crystal	space group	case	method	remark	volume per atom [Å³/atom]	observed
Ta3MoN2	P3m1	-	DFT (PBEsol)	-	12.9	-
LaRhAs	I4_1md	-	r2SCAN+SOC	-	22.0	volume = 21.84 Å³/atom (diffraction)
Ta2VN3	P-62c	-	r2SCAN+SOC	-	10.7	-
TaNb2Ga	P4/mmm	-	MS-PBEl	-	17.0	-
Zr2TiVN4	I4/mmm	-	DFT (PBEsol)	not the ground state	10.6	-
MgS (magnesium sulphide)	Pmmn	-	DFT (r2SCAN)	-	24.3	MgS (Fm-3m): volume = 17.61 Å³/atom (diffraction)
CsKPdBr4	I-4m2	-	AM05	-	40.4	-
Sr3Ca3Pt3AgAu2	C2	-	hybrid DFT (HSE06)	-	26.6	-
Cd5S2Se3	R3m	+1% biaxial strain in the (0001) plane	PET-OMat-S (machine-learned potential)	-	28.7	-
Al3P2As	I-4m2	+1.5% biaxial strain parallel to (001)	hybrid DFT (HSE06)	-	21.5	-
Ti3NiPd2Ge3	Amm2	+4.5% axial strain in the [100] direction	r2SCAN+SOC	-	15.2	-
Ta3Nb4	I4/mmm	-0.75% biaxial strain parallel to (110)	DFT (PBEsol)	-	17.5	-
Cd6TeS4Se	Cm	-	DFT (r2SCAN)	-	27.4	-
Ti4AlO2S	P-6m2	-	hybrid DFT (HSE06)	-	12.2	-
SrCuAgGeS3Se	P1	P = 4 GPa	BEEF-vdW	-	21.3	-
MgCd5S6	Cm	-1.2% biaxial strain in the (010) plane	r2SCAN+rVV10	-	24.3	-
NbTi	Cmmm	-	PET-MAD-S 1.6 (machine-learned potential)	doubtful: it relaxed to a cell whose proportions differ from the given one's by over 8%	17.7	-
Ti2S	P63/mmc	-	mBEEF	-	15.9	Ti2S (Pnnm): volume = 14.72 Å³/atom (diffraction)
Bi2S2Te	C2/m	-0.75% uniaxial strain along [100]	HSE06+D3(BJ)	-	27.1	-
PdPtSb2	P-3m1	-	HISS	-	20.3	-
chalcopyrite zinc tin phosphide	I-42d	+0.8% biaxial strain parallel to (100)	DFT (r2SCAN)	-	22.8	-
NaAlSe2	C2/c	-1.6% biaxial strain in the (001) plane	PET-OMat-S+D3(BJ) (machine-learned potential)	doubtful: it relaxed to a cell whose proportions differ from the given one's by over 8%	22.6	-
ScCuGe	P-62m	-	r2SCAN+rVV10	-	16.1	-
Al5N2P2As	R3m	-	DFT (LDA)	-	16.1	-
BaRh2GeAs	Fmm2	-	DFT (PBEsol)	-	20.8	-
ZrPd2Au	Fmmm	-	PET-OMAD-S (machine-learned potential)	-	16.3	-
Cu2CdSiSe4	Pmn2_1	+2% axial strain in the [100] direction	hybrid DFT (HSE06)	-	22.9	-
InAlMo2O8	P-3m1	+0.5% biaxial strain parallel to (0001)	DFT (PBEsol)	-	16.1	-
NaAg5Po2F2	I4/mmm	-	DFT (r2SCAN)	-	20.5	-
WMoIrAl	Pmmm	-	DFT (PBEsol)	-	14.7	-
Cs4BeAs2	R-3m	-	PET-OMat-S+D3(BJ) (machine-learned potential)	-	42.1	-
Hf2PtS5Se	P3m1	-	HSE06+D3(BJ)	-	20.3	-